## La2Au4AgPb (R-3m)
PW91 results
D(E) averaged from about 0.2 eV below to about 0.2 eV above E_F: 0.380 states/eV per atom

## Hf2S (P63/mmc), -1.6% biaxial strain in the (0001) plane
SCAN results
D(E) averaged from about 0.2 eV below to about 0.2 eV above E_F: 0.426 states/eV per atom

## GaBNSb (R3m), at 9 GPa
LAK results
D(E) averaged from about 0.2 eV below to about 0.2 eV above E_F: 0.090 states/eV per atom

## diamond cubic elemental tin
GGA-PBE results
D(E) averaged from about 0.2 eV below to about 0.2 eV above E_F: 0.058 states/eV per atom
modulus of rigidity (Hill average): 20.97 GPa
modulus of elasticity (Hill average): 52.32 GPa
elastic stiffness coefficient c11: 54.54 GPa
elastic stiffness coefficient c12: 24.53 GPa
elastic stiffness coefficient c44: 26.24 GPa
experiment: C11 = 69 GPa (semiconducting form), C12 = 29 GPa (diamond), C44 = 32 GPa (inelastic neutron scattering data); Sn (I41/amd): Young's modulus = 50 GPa; Sn (tetragonal, I41/amd): shear modulus = 20.4 GPa (polycrystal)

## KCrF3 (potassium trifluorochromate(II)) (Pm-3m, no. 221)
GGA-PBEsol results
D(E) averaged from about 0.2 eV below to about 0.2 eV above E_F: 0.183 states/eV per atom
spin polarization around the Fermi energy: 100 %
maximum local spin moment: 3.695 μ_B
experiment: KCrF3 (monoclinic perovskite (I112/m), C2/m): ordered moment = 3.34 μB (for Cr, 10 K, neutron powder diffraction)

## NbBiBr (P3m1)
PBE+D3(BJ) results
D(E) averaged from about 0.2 eV below to about 0.2 eV above E_F: 0.643 states/eV per atom
mean carrier speed at the Fermi energy: 3.883 10⁵ m/s

## Ta2S5 (Cmmm, no. 65)
vdW-DF results
D(E) averaged from about 0.2 eV below to about 0.2 eV above E_F: 0.618 states/eV per atom

## TaN (tantalum mononitride) (P-62m, no. 189), +1.5% biaxial strain in the (10-10) plane, other dimensions held
r²SCAN results
D(E) averaged from about 0.2 eV below to about 0.2 eV above E_F: 0.090 states/eV per atom
mean biaxial stress (tension positive): 11.11 GPa

## Si5C4Ge (Imm2, no. 44), -1.5% biaxial strain in the (001) plane
GGA-PBEsol results
D(E) averaged from about 0.2 eV below to about 0.2 eV above E_F: 0.101 states/eV per atom
strain-induced change in total energy: 6.284 meV per atom
mean biaxial stress (tension positive): -5.248 GPa

## Pb2NiN2 (I4/mmm, no. 139)
DFT-LDA results
D(E) averaged from about 0.2 eV below to about 0.2 eV above E_F: 0.703 states/eV per atom

## HfTi2MoN4 (P3m1, no. 156)
GGA-PBE results
D(E) averaged from about 0.2 eV below to about 0.2 eV above E_F: 0.591 states/eV per atom

## Mn2CoPd (P4/mmm)
GGA-PBE results
D(E) averaged from about 0.2 eV below to about 0.2 eV above E_F: 0.464 states/eV per atom
mean carrier speed at the Fermi energy: 3.750 10⁵ m/s
spin polarization around the Fermi energy: 53.21 %
maximum local spin moment: 3.529 μ_B

## MgNd2Cu2 (P4/mbm), -2.4% biaxial strain in the (001) plane
GGA-PBEsol results
remark: doubtful
D(E) averaged from about 0.2 eV below to about 0.2 eV above E_F: 3.906 states/eV per atom
strain-induced change in total energy: 28.92 meV per atom

## Hf2W2N5 (C2/m, no. 12)
SCAN results
D(E) averaged from about 0.2 eV below to about 0.2 eV above E_F: 0.195 states/eV per atom

## Ti4AlSi3 (Pm), -2.4% biaxial strain in the (010) plane
GGA-PBE results
D(E) averaged from about 0.2 eV below to about 0.2 eV above E_F: 0.527 states/eV per atom

## Cu2Sb3Sn (Amm2, no. 38), at 1.5 GPa
r2SCAN+D3(BJ) results
D(E) averaged from about 0.2 eV below to about 0.2 eV above E_F: 0.376 states/eV per atom

## Mg3GaN (Pm-3m, no. 221)
DFT-LDA results
D(E) averaged from about 0.2 eV below to about 0.2 eV above E_F: 0.287 states/eV per atom

## W2MoGe3Si3 (I4mm), -1% biaxial strain in the (001) plane
WC results
D(E) averaged from about 0.2 eV below to about 0.2 eV above E_F: 0.185 states/eV per atom

## Cu3PBi (P-6m2, no. 187)
PBE+D3 results
D(E) averaged from about 0.2 eV below to about 0.2 eV above E_F: 0.599 states/eV per atom

## cubic perovskite barium ruthenium trioxide, on the lattice of SrRuO3
PW91 results
D(E) averaged from about 0.2 eV below to about 0.2 eV above E_F: 0.591 states/eV per atom
spin polarization around the Fermi energy: 0.75 %
maximum local spin moment: 0.868 μ_B

## MnCd (Pm-3m, no. 221)
GGA-PBE results
remark: not the ground state
D(E) averaged from about 0.2 eV below to about 0.2 eV above E_F: 0.886 states/eV per atom
mean carrier speed at the Fermi energy: 3.841 10⁵ m/s
spin polarization around the Fermi energy: -61.87 %
modulus of rigidity (Hill average): 23.40 GPa
modulus of elasticity (Hill average): 63.39 GPa
elastic stiffness coefficient c11: 75.64 GPa

## CuSnO2 (P4mm, no. 99), -1% biaxial strain in the (001) plane
rev-vdW-DF2 results
remark: doubtful
D(E) averaged from about 0.2 eV below to about 0.2 eV above E_F: 0.292 states/eV per atom

## bcc niobium metal
AM05 results
D(E) averaged from about 0.2 eV below to about 0.2 eV above E_F: 1.462 states/eV per atom
mean carrier speed at the Fermi energy: 5.797 10⁵ m/s

## TiN (titanium mononitride) (Fm-3m, no. 225), on the lattice of ZrN
RPBE results
D(E) averaged from about 0.2 eV below to about 0.2 eV above E_F: 0.628 states/eV per atom
mean carrier speed at the Fermi energy: 5.155 10⁵ m/s

## LuIn3 (Pm-3m)
r²SCAN results
D(E) averaged from about 0.2 eV below to about 0.2 eV above E_F: 0.403 states/eV per atom

## Hf3ZrN2 (Amm2, no. 38), -3% biaxial strain in the (001) plane
PBE+rVV10L results
D(E) averaged from about 0.2 eV below to about 0.2 eV above E_F: 0.440 states/eV per atom

## RuIr2Co3 (P3m1, no. 156)
LAK results
D(E) averaged from about 0.2 eV below to about 0.2 eV above E_F: 0.880 states/eV per atom
spin polarization around the Fermi energy: -19.95 %
maximum local spin moment: 2.079 μ_B

## HfZrN2 (P4/mmm, no. 123), +0.8% biaxial strain in the (001) plane
DFT-LDA results
D(E) averaged from about 0.2 eV below to about 0.2 eV above E_F: 0.312 states/eV per atom
mean carrier speed at the Fermi energy: 10.04 10⁵ m/s

## In3PSb2 (P3m1, no. 156), on the lattice of In3AsSb2
r²SCAN results
D(E) averaged from about 0.2 eV below to about 0.2 eV above E_F: 0.034 states/eV per atom

## GaVCGe (P3m1, no. 156)
DFT-LDA results
D(E) averaged from about 0.2 eV below to about 0.2 eV above E_F: 0.643 states/eV per atom
mean carrier speed at the Fermi energy: 2.791 10⁵ m/s
spin polarization around the Fermi energy: 34.29 %
maximum local spin moment: 0.584 μ_B

## Li2PbIn (P4/mmm)
PBE+D3 results
remark: doubtful: the k-mesh, or the interpolation on it, may be too coarse
D(E) averaged from about 0.2 eV below to about 0.2 eV above E_F: 0.304 states/eV per atom
mean carrier speed at the Fermi energy: 9.433 10⁵ m/s

## C3Si5 (Pm)
GGA-PBE results
D(E) averaged from about 0.2 eV below to about 0.2 eV above E_F: 0.136 states/eV per atom